First-principles data

| Compound | Space group | System | experiment | Functional | Remark | Result |
|---|---|---|---|---|---|---|
| magnesium dichloride | Fm-3m | - | MgCl2 (P-3m1): volume 22.68 Å³/atom (diffraction) | rVV10 | - | V/N 21.4 Å^3/atom |
| CdCr2O6Ti | R3 | - | - | WC | - | directionally averaged hole effective mass (harmonic mean) 1.988 mₑ; maximum local spin moment 2.563 Bohr magnetons |
| CsO5P2Rb | P1 | - | - | WC | doubtful | electron effective mass m* 3.03 mₑ |
| CrN4Zr3 | R-3m | - | - | SevenNet-0 (machine-learned potential) | - | isotropic shear modulus μ (Hill approximation) 77.29 GPa; VRH-averaged elastic modulus E 208.1 GPa; C11 342.6 GPa; C12 204.5 GPa; C13 170.5 GPa; C33 274.6 GPa |
| BiIn2O5 | C2/c | - | - | r2SCAN | - | lattice parameter a 10.99 Å; lattice constant b 5.720 Å; c-axis length 7.724 Å; ρ_calc 7.583 g/cm³; nearest-neighbor distance averaged over all atoms 2.144 Å; conventional-cell β 110.7 ° |
| Cr2PdTe6 | P-31m | 2 GPa | - | PBEsol | - | lattice parameter a 6.606 Å; c-axis length 5.572 Å; ρ_calc 7.697 g/cm³; nearest-neighbor distance averaged over all atoms 2.641 Å; d_min(Te–first shell) 2.634 Å; maximum first-shell Te–neighbour separation r_max 2.699 Å |
| Sc2SeSi | Cmcm | - | - | r2SCAN | - | lattice parameter a 3.885 Å; lattice constant b 21.07 Å; c-axis length 3.761 Å; ρ_calc 4.249 g/cm³; nearest-neighbor distance averaged over all atoms 2.668 Å |
| C4HP5 | P21/c | - | - | rVV10 | - | B_0 11 GPa |
| wurtzite AlAs | P63mc | +1% uniaxial strain along [0001] | unstrained AlAs (zinc blende, F-43m): highest zone-centre phonon 363 cm⁻¹ (Raman) | PBEsol | without LO-TO splitting | highest phonon wavenumber at q = 0 (without LO–TO splitting) 353 cm^-1 |
| CoMnSnZr | F-43m | - | - | HSE06 | - | V/N 15.0 Å^3/atom |
| FeLa2ScSe6 | Fm-3m | - | - | r2SCAN | - | DOS within ~0.2 eV of E_F 0.547 states/eV per atom; near-E_F spin polarization -89.86 % |
| Hf2MoO8Ti | C222 | - | - | optPBE-vdW | - | V/N 13.3 Å^3/atom |